{"compound": "GaBN2", "space_group": "Pmm2", "system": "under an applied pressure of 3 GPa", "method": "rev-vdW-DF2", "calculated smallest direct gap [eV]": 2.357}
{"compound": "MgPbCl2Br2", "space_group": "Cm", "system": "with the lattice vectors of MgCdCl2Br2", "method": "PBE+D3(BJ)", "calculated smallest direct gap [eV]": 3.489}
{"compound": "MoSSe", "space_group": "Cm", "system": "-3.6% biaxial (100) strain at constant perpendicular cell length", "method": "GFN1-xTB (tight binding)", "calculated smallest direct gap [eV]": 1.286}
{"compound": "ordered In0.5Ga0.5Se", "space_group": "P6_3mc", "system": "-1.5% biaxial (0001) strain at constant perpendicular cell length", "method": "HSE06@PBE", "calculated smallest direct gap [eV]": 1.377}
{"compound": "As2SeS2", "system": "nanosheet, in-plane ε_xx = ε_yy = +2%", "method": "HSE06", "calculated smallest direct gap [eV]": 3.227}
{"compound": "c-BN", "system": "+3% biaxial (111) strain at constant perpendicular cell length", "method": "GW (G0W0 from PBE)", "calculated smallest direct gap [eV]": 10.39, "experiment": "BN (hexagonal (layered), P63/mmc): smallest direct gap 6.42 eV (film, 300 K, photocurrent excitation spectroscopy)"}
{"compound": "pyrargyrite Ag3SbS3", "space_group": "R3c", "system": "-2.4% biaxial strain in the (0001) plane", "method": "HSE06@PBE", "calculated smallest direct gap [eV]": 1.670}
{"compound": "ordered Hf0.5Ti0.5SSe", "space_group": "C2", "method": "HSEsol", "calculated smallest direct gap [eV]": 2.498}
{"compound": "ordered Ga0.25Al0.75N", "space_group": "P-43m", "method": "PBE", "calculated smallest direct gap [eV]": 3.439, "experiment": "Ga0.25Al0.75N (alloy, wurtzite, P63mc): band gap 5.25 eV (film, 300 K, deep-UV photoluminescence)"}
{"compound": "Zn2AsF", "space_group": "R3m", "system": "under an applied pressure of 5 GPa", "method": "PBE+D3", "remark": "doubtful: the gap is so narrow that the bands may be crossed or inverted", "calculated smallest direct gap [eV]": 0.053}
{"compound": "MgSnCSe", "space_group": "R3m", "system": "uniaxial ε_[11-20] = -2.4%, ε_⊥ = 0", "method": "HSE06", "calculated smallest direct gap [eV]": 0.177}
{"compound": "ordered Sr0.5Ca0.5TiO3", "space_group": "I4mm", "method": "PBEsol", "calculated smallest direct gap [eV]": 2.030}
{"compound": "Cs2SnI6 double perovskite", "system": "+1% biaxial (110) strain at constant perpendicular cell length", "method": "HSE06@PBE", "calculated smallest direct gap [eV]": 1.009}
{"compound": "O1-NiO2", "system": "(0001) biaxial strain, ε = -1.5%", "method": "r²SCAN+rVV10", "calculated smallest direct gap [eV]": 1.583}
{"compound": "4H-ZnS", "space_group": "P63mc", "method": "HSE03", "calculated smallest direct gap [eV]": 3.285, "experiment": "band gap 3.85 eV (4H)"}
{"compound": "CsRbAg4I6", "space_group": "Amm2", "system": "-1.2% uniaxial strain along [010]", "method": "PBEsol", "calculated smallest direct gap [eV]": 2.127}